Computed values

Eu1 S1 Se1 Tl1 in No. 160, on the lattice of YbTlSSe
functional: GGA-PBE
remark: doubtful
density of states N(E) averaged over approximately E_F ± 0.2 eV: 1.074 states/eV per atom
spin polarisation in the vicinity of the Fermi level: 72.49 %

Cd2 Hg2 Se1 Te3 in No. 8
functional: GGA-PBE
average volume per atom: 35.0 Å3/atom

Mo1 Se4 W1 in No. 187, +1.2% biaxial strain in the (0001) plane
functional: PBE+D3(BJ)
out-of-plane strain ε_⊥ for the (0001) orientation: -0.463 %

Hf1 Mo1 S4, nanosheet
functional: DFT-LDA
work function: 6.43 eV

HfSn2SiO8 in Cmmm, +3% biaxial strain in the (001) plane, other dimensions held
functional: GGA-PBE
CBM effective mass: 0.24 mₑ

Mo1 Si4 Ti2 Zr1 in No. 25
functional: r2SCAN meta-GGA
average volume per atom: 15.8 Å3/atom

Co1 Se1 in No. 225, at 3 GPa
functional: GGA-PBEsol
ρ: 8.219 g/cm³
mean NN distance: 2.406 Å
minimum pair distance r_min around Co sites: 2.406 Å
observed: Co1 Se1 (NiAs type, P63/mmc) at ambient pressure: density = 7.65 g/cm³

GaAlN2 in P3m1
functional: GW (G0W0 from PBEsol)
calculated band gap: 4.32 eV

TaPbCSn in Pmm2, at 10 GPa
functional: GGA-PBE
density of states N(E) averaged over approximately E_F ± 0.2 eV: 0.585 states/eV per atom
Fermi-surface average of v_F: 4.313 10⁵ m/s

AgGaSSe, sheet, on the lattice of InGaSSe
functional: GGA-PBEsol
density of states N(E) averaged over approximately E_F ± 0.2 eV: 0.588 states/eV per atom

Al2 As1 Ga1 Sb2 in No. 44, +0.5% biaxial strain in the (001) plane
functional: mBJ
calculated min. direct gap: 1.239 eV

Ruddlesden-Popper Sr2SnO4 in No. 139, -1.5% biaxial strain in the (001) plane
functional: GGA-PBE
average volume per atom: 15.0 Å3/atom

LaTi2TaO8 in I-4m2
functional: SevenNet-l3i5 (machine-learned potential)
elastic tensor component C44: 4.89 GPa
polycrystalline Poisson's ratio ν (Hill average): 0.415
longitudinal sound velocity v_l (polycrystalline): 5.851 km s⁻¹
polycrystalline shear wave velocity: 2.232 km s⁻¹
elastic-constant Debye temperature T_D: 317.4 K

Te-I
functional: r2SCAN meta-GGA
average volume per atom: 36.1 Å3/atom
observed: volume = 33.99 Å³/atom (diffraction)

Fe2 K1 Sb2 in No. 139
functional: SCAN
remark: doubtful: it includes the strain energy of another functional's geometry
formation energy per atom: -0.12 eV/atom

GaAlSb2 in R3m, -1% biaxial strain in the (0001) plane
functional: HSE06@PBE
calculated min. direct gap: 1.248 eV

double perovskite Ba2ZnMoO6
functional: GGA-PBEsol
average volume per atom: 13.2 Å3/atom

cubic K3Bi, -1% uniaxial strain along [110]
functional: GGA-PBEsol
remark: without LO-TO splitting
maximum zone-center phonon frequency (no LO-TO splitting): 113 cm⁻¹

orthorhombic BaPbO3, -1.5% uniaxial strain along [100]
functional: DFT-LDA
strain-induced change in total energy: 1.913 meV atom⁻¹
uniaxial stress (tension positive): -2.506 GPa

Na2HgI4 in I-4
functional: HSE06@PBE
calculated min. direct gap: 3.223 eV

A-type Y2O3 in No. 164, +1% biaxial strain in the (0001) plane
functional: revPBE
average volume per atom: 14.1 Å3/atom
observed: unstrained Y2O3 (Ia-3): volume = 14.89 Å³/atom (diffraction)

Bi1 Ge1 Sb3 Se7 in No. 156
functional: DFT-LDA
average volume per atom: 25.1 Å3/atom

Hf1 S4 Zr1 in No. 10
functional: SCAN
remark: doubtful: it includes the strain energy of another functional's geometry
formation energy per atom: -1.82 eV/atom

In1 N1 P1 Tl1 in No. 160, at 3 GPa
functional: GGA-PBEsol
DOS at the Fermi level: 0.190 states/eV per atom